[MACE-MPA-0 (machine-learned potential)] LaScAl2O6 (Imm2): lowest optical-branch frequency at the BZ center (negative for an imaginary mode) = -117.0 1/cm
[PET-OMat-S (machine-learned potential)] tetragonal PbTiO3 (P4mm), +0.8% uniaxial strain along [001]: mean atomic volume = 14 A^3/atom [observed: unstrained PbTiO3 (P4mm): volume = 12.62 Å³/atom (298 K, diffraction)]
[SevenNet-l3i5 (machine-learned potential)] ordered Mg0.25Cd0.5Zn0.25S (P3m1): bulk modulus = 56 GPa
[MACE-MPA-0 (machine-learned potential)] YFeO3 (R-3c): mean atomic volume = 12 A^3/atom [observed: YFeO3 (Pnma): volume = 11.19 Å³/atom (diffraction)]
[GGA-PBE] ScPb2NbO6 (Pmm2), -3% biaxial strain in the (010) plane: directional harmonic mean hole mass ⟨1/mh*⟩⁻¹ = 0.518 m0, strain energy per atom = 14.05 meV/atom, direction-averaged in-plane stress σip (positive for tension) = -5.567 GPa
[PBE+D3] GeSSe (P3m1), -2.4% biaxial strain in the (0001) plane: calculated bandgap energy = 0.0 eV
[MACE-MPA-0 (machine-learned potential)] LaYH6O6 (P-6): lowest optical-branch frequency at the BZ center (negative for an imaginary mode) = 101.0 1/cm
[PET-OMat-S (machine-learned potential)] TiV3Co4Si4 (Pm): E_form = -0.6 eV/atom
[GGA-PBEsol] delta′-NbN (P63/mmc), -0.8% biaxial strain in the (0001) plane: electronic density of states near the Fermi level (within about 0.2 eV) = 0.193 states/eV per atom, average vF = 4.682 10⁵ m/s, strain energy per atom = 3.133 meV/atom, direction-averaged in-plane stress σip (positive for tension) = -6.216 GPa
[HSE06@PBE] SnPtS4 (P2/m), +2% biaxial strain in the (001) plane, other dimensions held: calculated Eg (direct) = 1.795 eV
[GGA-PBE] RuCo2Ni (P4/mmm): E_form = 0.1 eV/atom
[PW91] NbSnS4, two-dimensional crystal: electronic density of states near the Fermi level (within about 0.2 eV) = 0.454 states/eV per atom
[GGA-PBE] Ga3TeS2, two-dimensional crystal, +3% uniaxial strain in its plane, at right angles to a shortest lattice vector: unit-cell parameter a = 3.796 Å, unit-cell parameter b = 20.25 Å, mean nearest-neighbour distance = 2.445 Å, height difference Δz between the highest and lowest atoms = 5.307 Å, shortest center-to-vertex distance in the S coordination polyhedron = 2.393 Å, first-shell S bond distance (max.) = 2.415 Å
[SevenNet-0 (machine-learned potential)] KAsO2 (R-3m): C44 = 33.03 GPa, Poisson's ratio from the Hill-averaged bulk and shear moduli = 0.298, polycrystalline longitudinal elastic wave velocity vl = 5.939 km/s, transverse wave speed cT in a polycrystalline solid = 3.184 km/s, elastic-constant Debye temperature TD = 434.9 K
[GGA-PBE] PtPd2 (I4/mmm), +1% uniaxial strain along [100]: length of lattice vector c = 11.78 Å, crystallographic density Dx = 14.65 g cm⁻³, mean nearest-neighbour distance = 2.788 Å, shortest center-to-vertex distance in the Pt coordination polyhedron = 2.788 Å, first-shell Pt bond distance (max.) = 2.816 Å, mean transverse strain ε_trans = -0.374 %
[PET-MAD-S 1.6 (machine-learned potential)] ordered Rb0.5Li0.5Ge (Imm2): E_form = 0.1 eV/atom
[r2SCAN meta-GGA] ordered Ba0.5Ca0.5RuO3 (P4/mmm), at 10 GPa: electronic density of states near the Fermi level (within about 0.2 eV) = 0.230 states/eV per atom, DOS spin polarization near EF = -67.96 %, maximum spin magnetic moment on a single atom = 1.416 μB
[GGA-PBEsol] MgLu2Ga (Fm-3m), on the lattice of MgLu2Al: electronic density of states near the Fermi level (within about 0.2 eV) = 0.604 states/eV per atom, average vF = 4.076 10⁵ m/s, isotropic shear modulus μ (Hill approximation) = 31.68 GPa, isotropic Young's modulus in the Voigt–Reuss–Hill (VRH) scheme = 80.06 GPa, C11 = 72.26 GPa, C12 = 48.46 GPa
[GGA-PBEsol] VPt2Se6, two-dimensional crystal: E_vac − EF = 5.3 eV
[GGA-PBEsol] A-type Lu2O3, +0.75% biaxial strain in the (0001) plane: strain energy per atom = 1.190 meV/atom, direction-averaged in-plane stress σip (positive for tension) = 2.231 GPa
[GGA-PBE] HfZrNbN3 (P3m1), +4.5% uniaxial strain along [0001]: calculated bandgap energy = 0.0 eV
[GGA-PBEsol] NiAuSn8 (C222): unit-cell parameter a = 6.400 Å, unit-cell parameter b = 11.43 Å, length of lattice vector c = 6.428 Å, crystallographic density Dx = 8.515 g cm⁻³, mean nearest-neighbour distance = 2.713 Å, shortest center-to-vertex distance in the Au coordination polyhedron = 2.853 Å
[GGA-PBE] CoAg (Pm-3m): crystallographic density Dx = 9.598 g cm⁻³, mean nearest-neighbour distance = 2.656 Å, unit-cell parameter a = 3.067 Å, shortest interatomic distance involving Ag = 2.656 Å
[GGA-PBEsol] YScBN3 (Imm2) (remark: doubtful): directional harmonic mean hole mass ⟨1/mh*⟩⁻¹ = 1.173 m0